Computed values

- trigonal InGaAlP$_{3}$ (space group #156): B3LYP calculated widest band gap in the vicinity of the Fermi level 2.368 eV, calculated HOMO-LUMO gap 2.368 eV
- orthorhombic MgSiN2 (space group Pna21), (100) surface, 13.2 Å film: PBE0@PBE calculated direct band gap 4.389 eV; vs expt.: MgSiN2 (Pna21): smallest direct gap = 6.35 eV (film, optical transmittance)
- rhombohedral ordered PbSe$_{0.5}$Te$_{0.5}$(11$\bar{2}$0) (space group #166), d$_{slab}$ = 9.0 Å: PBE ionization potential (IP) 4.80 eV
- monoclinic Sc$_{2}$Nb$_{2}$AuAg(010) (space group #8), d$_{slab}$ = 9.1 Å: PET-OMat-S (machine-learned potential) surface energy 1.46 J m-2
- rhombohedral Cd$_{2}$TiSnO$_{6}$ (space group #146): MACE-MPA-0 (machine-learned potential) Voigt–Reuss–Hill shear modulus 39.32 GPa, VRH Young's modulus 107.5 GPa, stiffness matrix element C11 246.5 GPa, stiffness matrix element C12 126.1 GPa, stiffness matrix element C13 85.62 GPa, stiffness matrix element C33 167.4 GPa
- rhombohedral MgSnSSe(11$\bar{2}$0) (space group #160), d$_{slab}$ = 7.8 Å: LDA mean nearest-neighbour (NN) spacing 2.513 Å, z$_{max}$ − z$_{min}$ of the slab's atomic positions 6.475 Å, minimum distance between any two atoms 2.438 Å
- hexagonal TaHfCo$_{3}$Ga (space group #187): MACE-MPA-0 (machine-learned potential) cell volume per atom 13.6 Å³ per atom
- Al2Ga6PAs7 (space group Cm): GFN1-xTB (tight binding) Voigt–Reuss–Hill shear modulus 29.31 GPa, VRH Young's modulus 74.94 GPa, maximum zone-centre phonon frequency ω$_{max}$ of the modelled cell 341.1 1/cm, formation energy referenced to the Cm phases of Ga$_{8}$PAs$_{7}$ and Al$_{8}$PAs$_{7}$ -21.85 meV atom⁻¹, Poisson's ratio from the Hill-averaged bulk and shear moduli 0.279, empirically estimated Vickers hardness 4.425 GPa
- trigonal ordered Ta$_{0.5}$Nb$_{0.5}$C (space group #156), Sn-on-Ta substitution (SnTa), on 1 of 9 sublattice sites: LAK density of states within about 0.4 eV of the Fermi energy 0.560 states/eV per atom
- cobalt disilicide (CoSi$_{2}$), film, in (110) orientation,, ~9 Å thick, outermost Si replaced by V: PBEsol vacuum work function 4.72 eV
- trigonal HfSnS$_{2}$Se$_{2}$ (space group #156), neutral Sn vacancy (VSn), cell size N$_{atoms}$ = 24: HSEsol calculated widest band gap in the vicinity of the Fermi level 1.303 eV, calculated HOMO-LUMO gap 1.303 eV
- tetragonal LiRhAl$_{2}$ (space group #139), neutral antisite Al on the Li sublattice (AlLi), biaxially strained by +2% in the (001) plane, supercell of 32 atoms, pure-element chemical potentials: r2SCAN (remark: doubtful: it includes the strain energy of another functional's geometry) defect formation enthalpy ΔH$_{f}$ 0.73 eV
- orthorhombic ordered Hf$_{0.75}$Zr$_{0.25}$N(100) (space group #44), d$_{slab}$ = 4.7 Å: PBE density of states within about 0.2 eV of the Fermi energy 0.628 states/eV per atom
- orthorhombic CoNiRuSi$_{6}$ (space group #44): TPSS density of states within about 0.4 eV of the Fermi energy 0.344 states/eV per atom
- orthorhombic ordered Hf$_{0.5}$Ti$_{0.5}$Si$_{2}$(110) (space group #22), d$_{slab}$ = 8.5 Å: PBEsol density of states within about 0.2 eV of the Fermi energy 0.613 states/eV per atom
- trigonal TaSi$_{5}$C$_{6}$ (space group #156): r2SCAN cell parameter a 3.119 Å, c-axis length 15.64 Å
- monoclinic Sc$_{3}$AlIn$_{2}$N$_{6}$ (space group #12): MACE-MPA-0 (machine-learned potential) E$_{form}$ -1.01 eV per atom
- orthorhombic Rb$_{2}$SnO$_{2}$(100) (space group #19), d$_{slab}$ = 11.8 Å: HSE06+D3(BJ) electron affinity χ 0.79 eV
- hexagonal titanium monoxide (TiO) (space group #189): LDA (remark: doubtful) density of states within about 0.2 eV of the Fermi energy 0.140 states/eV per atom
- zinc-blende cadmium selenide (space group #216): HSE06 calculated band-gap energy 1.47 eV; vs expt.: band gap = 1.7 eV (zincblende, 300 K)
- Cu3Pt (space group Pm-3m), (111) surface, 6.5 Å film: MACE-MPA-0 (machine-learned potential) surface energy 1.29 J m-2
- rhombohedral TlGaSeTe (space group #160): PBE+D3(BJ) cell volume per atom 29.9 Å³ per atom
- HfZrN2 (space group P-6m2), (11-20) surface, 9.4 Å film: PBE (remark: doubtful: it includes the strain energy of another functional's geometry) surface energy 2.52 J m-2
- monoclinic ordered GeS$_{0.25}$Te$_{0.75}$ (space group #6): rVV10 mean nearest-neighbour (NN) distance of tellurium for a coordination number of 3 2.868 Å